Calculated properties

Formula, Symmetry, System, Method, Remark, Ionization potential (IP) [eV], observed
monoclinic NiAlO₂, "C2/m, monoclinic", (111) surface, r²SCAN, -, 4.44, -
Sc2TiO5, Cmcm, (110) surface, r²SCAN+rVV10, -, 6.45, -
rhombohedral MgTiGe₃O₉, "R3̄, rhombohedral", (0001) surface, r²SCAN, -, 5.88, -
Be3AlAsTe3, P3m1, (11-20) surface, r²SCAN+rVV10, -, 5.51, -
BaBeH2F2, Pnma, (001) surface, r²SCAN, -, 5.60, -
tetragonal TlAlAs₂, "I4̄2d, tetragonal", (101) surface, r²SCAN, -, 4.89, -
hexagonal CsTa₃O₆, "P6₃/mcm, hexagonal", (0001) surface, r²SCAN, -, 1.66, -
orthorhombic Sr₂PdHO₂, "Immm, orthorhombic", (110) surface, r²SCAN+rVV10, -, 2.69, -
zinc-blende boron phosphide, -, (110) surface, r²SCAN, -, 5.68, -
orthorhombic lithium bismuthate (LiBiO₃), "Pnna, orthorhombic", (111) surface, r²SCAN, -, 5.58, -
orthorhombic Sr₃SbBr₃, "Pmma, orthorhombic", (001) surface, r²SCAN, -, 3.53, -
orthorhombic TaMoTe₃I, "Pmna, orthorhombic", (001) surface, r²SCAN+rVV10, -, 4.63, -
tetragonal ordered Sn₀.₂Ge₀.₈, "I4₁/a, tetragonal", (112) surface, r²SCAN+rVV10, -, 4.77, -
tetragonal LuWO₄Cl, "P4/nmm, tetragonal", (001) surface, r²SCAN, -, 8.45, -
monoclinic CoRhGeO₅, "P2₁/c, monoclinic", "(102) surface, ISPIN = 1", r²SCAN, -, 6.48, -
monoclinic Ba₃AgTeO₆F, "P2₁/m, monoclinic", (001) surface, r²SCAN, -, 3.07, -
NaMgZnAlTe4, Pc, (010) surface, r²SCAN, -, 5.39, -
orthorhombic K₂CdH₄, "Pnma, orthorhombic", (001) surface, r²SCAN, -, 4.43, -
α-copper indium diselenide, -, (110) surface, r²SCAN+rVV10, -, 5.13, "CuInSe2 (I-42d): ionisation energy = 5.65 eV (single crystal, (011) face, photoelectron spectroscopy)"
hexagonal RbZnP, "P6₃/mmc, hexagonal", (112̄4) surface, r²SCAN, -, 3.25, -
cubic Zn₂InCl₅, "Fd3̄m, cubic", (111) surface, r²SCAN+rVV10, -, 6.13, -
tetragonal DyPaO₄, "P4₂/mmc, tetragonal", (112) surface, r²SCAN, 4f levels left out, 6.56, -
trigonal HgCd₂F₆, "P3₁12, trigonal", (0001) surface, r²SCAN+rVV10, -, 8.29, -
Al4SiC4, Pnnm, (101) surface, r²SCAN, -, 4.27, -
tetragonal Be₃TeSe₂, "I4̄m2, tetragonal", (116) surface, r²SCAN+rVV10, -, 5.87, -
monoclinic Ti₄F₁₅, "P2₁, monoclinic", (101̄) surface, r²SCAN+U+rVV10, -, 7.20, -
monoclinic Ca₅Mg₄N₆, "P2₁/c, monoclinic", (100) surface, r²SCAN, -, 2.83, -
Al2Ge2O7, P-1, (010) surface, r²SCAN, -, 7.74, -
tetragonal CuHg₂GaS₄, "I4̄2m, tetragonal", (001) surface, r²SCAN, -, 5.08, -
blossite (copper(II) pyrovanadate), -, (110) surface, r²SCAN, -, 7.60, -
tetragonal strontium fluoroberyllate (SrBeF₄), "I4₁/a, tetragonal", (001) surface, r²SCAN, -, 8.75, -
TlInSe2, C2/c, (001) surface, r²SCAN+rVV10, -, 5.74, -